First-principles data

| Compound | Symmetry | Functional | Remark | Net magnetic moment [μB/atom] | measured |
|---|---|---|---|---|---|
| Co$_3$Nb | P6$_3$mc | revTPSS | - | 0.61 | Co3Nb (C15, Fd-3m): saturation moment per atom 0.128 μB |
| CeIn$_5$Rh | P4/mmm | revPBE+D3 | - | 0.12 | - |
| magnetite (Fe$_3$O$_4$) | Fd$\bar{3}$m | HSE06+D3 | D3 may have made this false | 0.57 | saturation moment per atom 0.586 μB (inverse spinel, low temperature) |
| CoS$_2$ | Pa$\bar{3}$ | MS2 | - | 0.33 | saturation moment per atom 0.28 μB (ground state) |
| fcc Sr | - | revPBE+D3 | - | 0.00 | - |
| C14 YOs2 | P63/mmc | vdW-DF-cx | - | 0.00 | - |
| rhombohedral Br$_3$Cr | - | vdW-DF-cx | - | 0.75 | saturation moment per atom 0.769 μB (rhombohedral layered, single crystal, 2 K, SQUID magnetometry) |
| Cl$_4$CuRb$_2$ | Cmce | revTPSS | - | 0.14 | - |